Simulation summary

We ran HSE06 on CaMg2Se3 (Immm, no. 71) (keeping the CaMg2S3 lattice) and found that its computed energy band gap is 3.21 eV.
When alpha-cristobalite GeO2 ((110)-plane biaxial strain: +3%, cell clamped out of plane) is calculated with r2SCAN, the static ε_r is 5.1. Measurements on unstrained GeO2 (P42/mnm) find a static permittivity of 14.5 (single crystal, in the basal plane, infrared reflectance).
We ran HSE06 on CdGa3 (P4/mmm, no. 123) (keeping the MgGa3 lattice) and found that its near-Fermi-level density of states (DOS, window half-width ≈ 0.2 eV) is 0.282 states/eV per atom and its average Fermi velocity is 16.60 10⁵ m/s.
When Sc5GaN6 (Cm, no. 8) is calculated with r2SCAN, the Ga–neighbour distance averaged over the 4 closest atoms is 2.002 Å and the Sc–neighbour distance averaged over the 4 closest atoms is 2.101 Å.
When CsRb3Au2HCl (Pm) is calculated with HISS, the atomic volume is 39.4 Å³/atom.
When Cs2PbCl2I2 (I4/mmm) is calculated with r2SCAN, the density is 4.254 g/cm3, the average nearest-neighbour interatomic distance is 3.221 Å, the cell parameter a is 5.697 Å, the cell length c is 19.19 Å and the average Pb-site bond length (4 nearest neighbors) is 2.848 Å. Experiment gives it a = 5.638, c = 18.879 Å.
When Al3W2Mo (P2/m, no. 10) is calculated with r2SCAN+SOC, the atomic volume is 15.4 Å³/atom.
When Ti4CuZn (P4/mmm) is calculated with PBEsol, the ρλ perpendicular to the c-axis is 13.62 10⁻¹⁶ Ω m², the c-axis resistivity scaling figure of merit (ρ_0λ) is 26.76 10⁻¹⁶ Ω m², the polycrystalline Poisson's ratio ν (Hill average) is 0.331, the polycrystalline longitudinal sound velocity is 5.785 km s⁻¹, the transverse elastic wave velocity in the polycrystal is 2.907 km s⁻¹ and the Debye characteristic temperature from elastic data is 391.4 K.
We ran r2SCAN on BaCdGa3 (F222, no. 22) and found that its cell parameter a is 6.544 Å, its cell length b is 6.524 Å, its cell length c is 11.11 Å, its density is 6.428 g/cm3, its average nearest-neighbour interatomic distance is 2.837 Å and its Cd–neighbour distance averaged over the 4 closest atoms is 2.744 Å.
We ran HSE06 on Ba2TaNO3 (Cmcm, no. 63) and found that its ΔH_f is -2.56 eV per atom.
We ran PBEsol+SOC on Ta2Si (I4/mcm, no. 140) (under biaxial strain of +1.5% in the (001) plane) and found that its near-Fermi-level density of states (DOS, window half-width ≈ 0.2 eV) is 0.448 states/eV per atom.
We ran HSE06 on CrTiHfN3 (Imm2) and found that its computed energy band gap is 0.00 eV.
When HgSnBiSb (I212121) is calculated with HISS, the atomic volume is 35.6 Å³/atom.
When PtNi2Al (I-4m2, no. 119) is calculated with r2SCAN+rVV10, the near-Fermi-level density of states (DOS, window half-width ≈ 0.2 eV) is 0.968 states/eV per atom, the average Fermi velocity is 2.567 10⁵ m/s, the electron spin polarization in an energy window around E_F is -69.25 % and the maximum local spin moment is 0.552 μ_B.
We ran LDA on BaMgO2 (P4/nmm, no. 129) (remark: doubtful) and found that its hole conductivity effective mass (directional harmonic mean) is 1.375 m0.
We ran PBEsol on Ca4GeP (P4/mmm, no. 123) and found that its ΔH_f is -0.79 eV per atom.
When Y6AlGaN2 (Fm-3m, no. 225) is calculated with HISS, the polycrystalline longitudinal sound velocity is 6.255 km s⁻¹, the transverse elastic wave velocity in the polycrystal is 3.875 km s⁻¹ and the Debye characteristic temperature from elastic data is 458.7 K.
We ran PET-OMat-S (machine-learned potential) on ZnHfN2 (I-42d, no. 122) and found that its arithmetic mean of the Voigt and Reuss shear moduli is 46.56 GPa, its E_Hill is 125.5 GPa, its ΔE relative to P3m1 is 78.34 meV per atom, its polycrystalline Poisson's ratio ν (Hill average) is 0.347, its polycrystalline longitudinal sound velocity is 4.926 km s⁻¹ and its transverse elastic wave velocity in the polycrystal is 2.382 km s⁻¹.
We ran HSE06 on LaIn2SbTe6 (Pm, no. 6) and found that its computed energy band gap is 1.14 eV.
We ran DD-r2SCANH on ordered BeSe0.75S0.25 (Amm2, no. 38) and found that its computed E_g (direct) is 4.886 eV.
We ran MACE-MPA-0 (machine-learned potential) on Ga3AlSb3As (Pm) and found that its bulk modulus K is 51 GPa.
When Sc7AlN8 (I4/mmm) is calculated with HSEsol, the computed energy band gap is 0.98 eV.
When LiAgPb2Cl6 (R3, no. 146) is calculated with PBEsol, the electron effective mass m* is 1.37 m0.
We ran HSEsol on AuSnIn2 (Pm, no. 6) (keeping the AuAgIn2 lattice) and found that its near-Fermi-level density of states (DOS, window half-width ≈ 0.2 eV) is 0.318 states/eV per atom and its average Fermi velocity is 11.35 10⁵ m/s.